First-principles data

formula; space group; system; functional; remark; result; experimental value
CaZn2TeO6; R3; -; hybrid DFT (HSE06); -; calculated minimum direct band gap 3.946 eV; -
SnGe3Te8; P-4; -; PET-MAD-S 1.6 (machine-learned potential); doubtful: it relaxed to a cell whose proportions differ from the given one's by over 8%; E_f -0.07 eV/atom; -
chalcopyrite MgSiN2; -; under 20 GPa; GW (G0W0 from HSE06); -; calculated minimum direct band gap 5.476 eV; MgSiN2 (Pna21): smallest direct gap = 6.35 eV (film, optical transmittance)
Y3NiLi2Al3; P-62m; -; DFT (PBEsol); without LO-TO splitting; maximum zone-center phonon frequency (no LO-TO splitting) 397 cm^-1; -
Al3B2P3Sb2; R3m; keeping the Al3B2P3As2 lattice; r2SCAN+SOC; -; DOS within ~0.2 eV of E_F 0.133 states/eV per atom; -
TiCoIrAl; Pmmm; -; DFT (LDA); doubtful: it includes the strain energy of another functional's geometry; E_f -0.76 eV/atom; -
BeAg2SiO4; I-4; -; hybrid DFT (HSE06); -; average electron effective mass 0.42 mₑ; -
Cu2ZnIn2Se5; Cm; -; DFT (r2SCAN); -; calculated E_gap 0.00 eV; -
LaPt4Al3; R-3m; under biaxial strain of +2.25% in the (11-20) plane; DFT (r2SCAN); -; min. optical phonon freq. at Γ (imag. as negative) 60.71 cm^-1; -
Ca6Al2N; C2/m; -; DFT (PBEsol); -; mean N-site bond distance (CN = 6) 2.355 angstrom; -
KAlSeTe; I2_12_12_1; ε_[010] = +2.4%, uniaxial; mBEEF; -; calculated E_gap 3.31 eV; -
AgBaIrH6; F-43m; -; revTPSS; -; E_f -0.21 eV/atom; -